{"formula": "scandium monotelluride", "sg": "P4/nmm", "xc": "PBEsol", "volume [Å³ per atom]": 24.2, "experiment": "ScTe (P63/mmc): volume 24.71 Å³/atom (293 K, diffraction)"}
{"formula": "Bi2Te2S", "sg": "P-3m1", "xc": "rev-vdW-DF2", "volume [Å³ per atom]": 32.3, "experiment": "Bi2Te2S (R-3m): volume 32.48 Å³/atom (diffraction)"}
{"formula": "VMnCo3Si", "sg": "R3m", "xc": "r2SCAN", "volume [Å³ per atom]": 11.9}
{"formula": "Sr3GeO", "sg": "R-3", "xc": "r2SCAN", "volume [Å³ per atom]": 28.6, "experiment": "Sr3GeO (Pnma): volume 25.73 Å³/atom (diffraction)"}
{"formula": "Sc2Os", "sg": "I4/mmm", "xc": "r2SCAN", "volume [Å³ per atom]": 20.2}
{"formula": "Nb4AlC2", "sg": "P63/mmc", "xc": "r2SCAN", "volume [Å³ per atom]": 14.4}
{"formula": "Cu5ZnRuV6O23", "sg": "P21", "xc": "r2SCAN+U+rVV10", "volume [Å³ per atom]": 11.5}
{"formula": "La3Sb2Te3", "sg": "P63/mcm", "xc": "PBEsol", "volume [Å³ per atom]": 30.8}
{"formula": "Ga3AlO6", "sg": "I41/amd", "xc": "HSE06", "volume [Å³ per atom]": 10.4}
{"formula": "magnesium indium nitride Mg9In2N8", "sg": "C2", "xc": "r2SCAN", "volume [Å³ per atom]": 13.4}
{"formula": "intermetallic CoNi2Ga4", "sg": "I4/mmm", "xc": "r2SCAN", "volume [Å³ per atom]": 13.2}
{"formula": "Nb15MnC16", "sg": "Im-3m", "xc": "r2SCAN", "volume [Å³ per atom]": 11.2}
{"formula": "MgScO(BO3)", "sg": "Pnma", "xc": "r2SCAN", "volume [Å³ per atom]": 10.2}
{"formula": "intermetallic Mo2NiPt", "sg": "Pmma", "xc": "r2SCAN", "volume [Å³ per atom]": 14.1}
{"formula": "Ge2O3", "sg": "R-3", "xc": "HSE06", "volume [Å³ per atom]": 14.9}
{"formula": "LiCu7Mo3O16(ClO4)", "sg": "Pm", "xc": "r2SCANh", "volume [Å³ per atom]": 13.0}
{"formula": "Bi2SiO4", "sg": "Ccce", "xc": "r2SCAN+rVV10", "volume [Å³ per atom]": 15.8}
{"formula": "holmium osmium boride HoOs3B2", "sg": "P6/mmm", "xc": "r2SCAN", "volume [Å³ per atom]": 13.2}
{"formula": "yttrium carbodiimide", "sg": "C2/m", "xc": "r2SCAN", "volume [Å³ per atom]": 16.4}
{"formula": "intermetallic Nb2Pd2Be15", "sg": "R-3m", "xc": "r2SCAN+rVV10", "volume [Å³ per atom]": 9.8}
{"formula": "zirconium selenide Zr2Se3", "sg": "C2/m", "xc": "r2SCAN", "volume [Å³ per atom]": 23.2}
{"formula": "La2Ta2O7I2", "sg": "P42/m", "xc": "r2SCAN", "volume [Å³ per atom]": 17.7}
{"formula": "lanthanum copper scandium oxide La2CuScO6", "sg": "P21/c", "xc": "r2SCAN", "volume [Å³ per atom]": 12.5}
{"formula": "Ba3ZnTa2O9", "sg": "P-3m1", "xc": "r2SCAN", "volume [Å³ per atom]": 13.7}